Formula  Space group  Case  measured  Theory  Remark  Result
Nb2WAlC2  P3m1  Cr substituting for W (3-fold site), 1 in 8  -  PET-OMat-S (machine-learned potential)  -  substitutional energy -0.1 eV
In3NP2  Cm  C substituting for N (site 2 of 2), 1 in 6  -  hybrid DFT (HSE06)  -  substitutional energy 2.3 eV
alpha-gallium oxide  -  -  band gap = 5.1 eV (α, corundum)  GW (G₀W₀@HSE06)  -  calculated largest energy gap near the Fermi level 5.485 eV; calculated electronic gap between occupied and empty levels 5.485 eV
W3MoS6Se2  P-6m2  neutral point defect V_Se, 36 atoms/cell  -  GW (G₀W₀@HSE06)  -  calculated largest energy gap near the Fermi level 0.928 eV; calculated electronic gap between occupied and empty levels 0.928 eV
Cu2Ga4P2SeS3  C2  -  -  PET-OMAD-S (machine-learned potential)  -  arithmetic mean of the Voigt and Reuss shear moduli 35.86 GPa; isotropic Young's modulus in the Voigt–Reuss–Hill (VRH) scheme 93.42 GPa; largest normal-mode wavenumber at the simulation cell's Brillouin-zone center 368.6 cm⁻¹; E_mix (ref. CuGa2PSe2 and CuGa2PS2, both I-4m2) 0.528 meV per atom; Voigt-Reuss-Hill Poisson ratio ν_VRH 0.303; longitudinal acoustic velocity (polycrystalline average) 5.253 km/s
Fe2CoCuN  P4/mmm  point defect C_N, 1/8 substitution  -  DFT-PBEsol  -  N(E) within ~0.4 eV of EF 0.973 states/eV per atom; spin polarisation near the Fermi level -25.59 %; net spin magnetisation per cell 34.26 μB; largest local magnetic moment (spin contribution) 1.691 μB
Sc2CrPt9  P4/mmm  -  -  r2SCAN+rVV10  -  N(E) within ~0.4 eV of EF 0.791 states/eV per atom; spin polarisation near the Fermi level 26.46 %; largest local magnetic moment (spin contribution) 3.299 μB
L10 NiFe  P4/mmm  Si substituting for Fe, 1 in 16  -  PET-OMat-S (machine-learned potential)  -  substitutional energy -1.1 eV
CaPb2Br6  -  neutral Br vacancy (next to 1 Ca and 2 Pb) in a sheet, 27-atom cell  -  DFT (r2SCAN)  -  net spin magnetisation per cell 1 μB; largest local magnetic moment (spin contribution) 0.182 μB
Ca3SnF2  Cmcm  neutral point defect V_Sn, 24-atom supercell, referenced to the pure elements  -  SevenNet-0 (machine-learned potential)  -  E_f 2.2 eV
Sc2Ir5B4  Fmmm  neutral point defect V_Ir (site 2 of 3), 33 atoms/cell  -  rev-vdW-DF2  -  N(E) within ~0.4 eV of EF 0.384 states/eV per atom
SrNi4In2  I4/mcm  (101) surface, 8.3 Å film  -  SevenNet-0 (machine-learned potential)  -  surface energy 1.0 J/m2
nickel disilicide  Fm-3m  -  volume = 13.17 Å³/atom (diffraction)  MACE-MPA-0 (machine-learned potential)  -  atomic volume 13 Å3/atom
SrMnTeO6  P312  neutral point defect V_O, 27 atoms/cell  -  DFT (r2SCAN)  -  net spin magnetisation per cell 9 μB; largest local magnetic moment (spin contribution) 2.715 μB
MgLuAlO4  R3m  -  -  SevenNet-l3i5 (machine-learned potential)  -  atomic volume 12 Å3/atom
(100) HfTaAu surface  P4/nmm  8.6 Å slab  -  hybrid DFT (HSE06)  doubtful: it includes the strain energy of another functional's geometry  surface energy 2.3 J/m2
LaZn3N3  P63/mmc  point defect Al_Zn (4-fold site), 1/18 substitution  -  DFT (r2SCAN)  -  substitutional energy -1.5 eV
CaNi4Au8  C2/m  point defect Ga_Au (14-fold site), 1/16 substitution  -  r2SCAN+SOC  -  N(E) within ~0.4 eV of EF 0.705 states/eV per atom
C2NH8Br  P21/m  point defect Te_Br, 1/4 substitution  -  HSE06+D3  -  calculated largest energy gap near the Fermi level 3.338 eV; calculated electronic gap between occupied and empty levels 1.383 eV; net spin magnetisation per cell 1 μB; largest local magnetic moment (spin contribution) 0.579 μB
ordered Hg0.4Zn0.6S  Imm2  -  -  Stillinger-Weber (force field)  without LO-TO splitting  ω_max(Γ) 456 cm⁻¹
(110) ScRhCoIn surface  F-43m  6.6 Å slab  -  DFT (r2SCAN)  -  workfunction 4.1 eV
YAlSi2  P-3m1  -  -  MACE-MPA-0 (machine-learned potential)  -  arithmetic mean of the Voigt and Reuss shear moduli 40.05 GPa; isotropic Young's modulus in the Voigt–Reuss–Hill (VRH) scheme 103.9 GPa; elastic constant C11 128.4 GPa; elastic constant C12 62.93 GPa; elastic constant C13 58.66 GPa; elastic constant C33 153.0 GPa
CuBO2  I-42d  In substituting for B, 1 in 10  -  DFT (r2SCAN)  -  calculated largest energy gap near the Fermi level 0.409 eV; calculated electronic gap between occupied and empty levels 0.409 eV
Cu2ZnGeS2Te2  Fmm2  -  -  DFT (r2SCAN)  -  N(E) within ~0.4 eV of EF 0.118 states/eV per atom